First-principles data

According to AM05, fcc iridium (uniaxial [001] strain of +3.6%, laterally clamped) has a density of states within about 0.2 eV of the Fermi level of 0.960 states/eV per atom, a mean Fermi velocity of 7.607 10⁵ m/s, a Drude plasma energy (mean over directions) of 10.32 eV, a Drude plasma energy (in the basal plane) of 10.25 eV, a Drude plasma energy (along c) of 10.45 eV and a resistivity times mean free path, ρλ (mean over directions) of 3.775 10⁻¹⁶ Ω m². In experiments on Ir (Fm-3m), the product of resistivity and mean free path is 3.8 10⁻¹⁶ Ω m² (film, 295 K, by Fuchs' model, Fuchs-Sondheimer fit of resistivity against thickness).
According to DFT-PBEsol, orthorhombic GeSn in Pmma, no. 51 has a shear modulus (Hill average) of 27.45 GPa, a Young's modulus (Hill average) of 70.05 GPa, a Poisson's ratio (Hill average) of 0.276, a Vickers hardness (empirical estimate) of 4.145 GPa, a longitudinal speed of sound in a polycrystal of 3.992 km/s and a transverse speed of sound in a polycrystal of 2.220 km/s.